Formula  Space group  System  Method  Remark  Result  measured
Sc₂F₃Br₃  -  tellurium incorporated on the bromine sublattice in a sheet, 1 of 12 replaced  HSE03  doubtful  ionization energy 5.79 eV  -
Sn₃ZnO₄ (tin zinc oxide)  Pmm2, No. 25  -  SevenNet-0 (machine-learned potential)  doubtful: it includes the strain energy of another functional's geometry  enthalpy of formation -1.26 eV per atom  -
TiSn₂S₆ (titanium tin sulfide)  C2/m, No. 12  -  PBE+D3(BJ)  -  enthalpy of formation -0.76 eV per atom  -
Ti2Nb5  C2/m  -  PET-OMAD-S (machine-learned potential)  -  V/N 17.2 Å3/atom  -
ordered TaAs₀.₂₅P₀.₇₅  C2, No. 5  -  PBEsol  -  mean nearest-neighbour (NN) distance of arsenic for a coordination number of 6 2.564 Å; mean nearest-neighbour (NN) distance of phosphorus for a coordination number of 6 2.534 Å  -
In4NPAs2  R3m  (11-20) surface, 4.1 Å film  r2SCAN  doubtful: it includes the strain energy of another functional's geometry  surface formation energy 0.38 J m⁻²  -
wolframite-type ScTaO4  P2/c  (001) surface, 5.2 Å film  PBE  -  surface formation energy 1.13 J m⁻²  -
Hg₃S₂Te  P3m1, No. 156  (112̄0) slab, 6.4 Å slab  LDA  -  CBM depth below vacuum 4.73 eV  -
BiAgPCl  -  sulfur incorporated on the phosphorus sublattice in a sheet, +1% in-plane biaxial strain, 11.1% S doping  PBEsol  -  theoretical energy gap between occupied and unoccupied states 0.000 eV  -
AlScInN3  Imm2  -  PBE  -  V/N 11.0 Å3/atom  -
tetragonal lanthanum oxychloride  P4/nmm, No. 129  -  PBEsol  -  V/N 19.0 Å3/atom  volume = 19.47 Å³/atom (293 K, diffraction)
RuIr₂NiSi₈ (ruthenium iridium nickel silicide)  Pmmm, No. 47  -  PBEsol  -  enthalpy of formation -0.49 eV per atom  -
CaPbMo₂O₈ (calcium lead molybdenum oxide)  I4̄, No. 82  vanadium incorporated on the molybdenum sublattice (site 1 of 2), 1 of 4 replaced  optB88-vdW  doubtful: it includes the strain energy of another functional's geometry  substitution energy E_sub 0.52 eV  -
TeSe3  P3121  -  PBE+D3(BJ)  -  V/N 26.5 Å3/atom  -
NbWS4  Cm  -  MACE-MPA-0 (machine-learned potential)  doubtful: it includes the strain energy of another functional's geometry  enthalpy of formation -0.89 eV per atom  -
rutile rhodium dioxide  -  indium incorporated on the rhodium sublattice, 1 of 8 replaced  r2SCAN  -  near-Fermi-level density of states (DOS, window half-width ≈ 0.4 eV) 0.567 states/eV per atom  -